crystal, symmetry, system, theory, remark, "calculated direct gap Eg,dir [eV]", measured
(111)-oriented PtS2 surface, Pa-3, 10.1 Å thick film, DFT-PBEsol, doubtful: the gap is so narrow that the bands may be crossed or inverted, 0.095, -
Zn3S2Se, P3m1, "(11-20) surface, 3.9 Å film", PBE0@PBE, -, 4.569, -
B2NP, R3m, "(11-20) surface, 5.8 Å film", HSEsol, -, 2.027, -
ordered GaTe0.5Se0.5, P63mc, "2D slab, 2-layer slab", DFT (LDA), -, 0.939, "GaTe0.5Se0.5 (alloy, monoclinic, C2/m): band gap 1.8 eV (nanostructure, photoluminescence)"
HfZr2TiS8, Amm2, -, hybrid DFT (HSE06), -, 1.979, -
ScAlO3, R3c, -, DFT-PBE, -, 4.815, -
SnBiSbTe4, R3m, "2D slab, 2-layer slab", r2SCAN+rVV10, -, 0.576, -
(11-20)-oriented WZ GaAs surface, -, 6.0 Å thick film, PBE+D4, -, 1.348, "bulk GaAs (sphalerite, F-43m): band gap 1.42 eV (298 K)"
(11-20)-oriented Mg2Zn2S3Se surface, P3m1, 5.9 Å thick film, PBE0@PBE, -, 4.480, -
(110)-oriented zinc-blende CuCl surface, -, 9.6 Å thick film, HSE06+D3(BJ), -, 2.701, bulk CuCl (F-43m): band gap 3.4 eV (0 K)
Si2N2O, Cmc21, "(010) surface, 11.0 Å film", PBE0@PBE, -, 5.489, -
(11-20)-oriented KO3Br surface, R3m, 8.9 Å thick film, HSEsol, -, 5.741, -
CsGeBr2Cl, Cm, -, HSE06@PBE, -, 1.901, -
(110)-oriented cubic AlN surface, F-43m, 7.7 Å thick film, hybrid DFT (HSE06), -, 3.922, "AlN (F-43m): smallest direct gap 5.93 eV (film, spectroscopic ellipsometry)"
(001)-oriented TiO2 surface, Pnma, 9.0 Å thick film, DFT (r2SCAN), -, 3.217, "bulk TiO2 (anatase, I41/amd): smallest direct gap 3.5 eV"
(100)-oriented Mg2SnSiN4 surface, I-4, 11.8 Å thick film, DFT-PBEsol, -, 0.222, -
BiSeCl, Pnma, -, HSE06@PBE, -, 2.277, -
GeSb2Te4, R3m, "2D slab, 1L", rVV10, -, 0.528, -
CdZn3S4, -, "(11-20) film, about 8 Å thick (on the ordered crystal's own axes), with O for the outermost S", PBE+D3, -, 1.942, -
monoclinic As2Se3, P21/c, "2D slab, 3-layer slab", PBE+D3(BJ), -, 1.175, "bulk As2Se3 (phase not stated): smallest direct gap 2.2 eV (single crystal, optical absorption and photoconduction)"
(11-20)-oriented ScCu2GaO4 surface, P-3m1, 6.2 Å thick film, hybrid DFT (HSE06), -, 2.463, -
(010)-oriented SnGeSi4 surface, Imm2, 8.0-Å-thick slab passivated with hydrogen, HSE06@PBE, -, 1.518, -
(11-20)-oriented ordered Mg0.5Zn0.5O surface, P3m1, 4.9 Å thick film, r2SCAN+rVV10, -, 2.660, "Mg0.5Zn0.5O (alloy, P63mc): band gap 4.5 eV (film)"
SrH4O3, Pmc21, "sheet, 2 layers", revPBE+D3(BJ), -, 4.287, -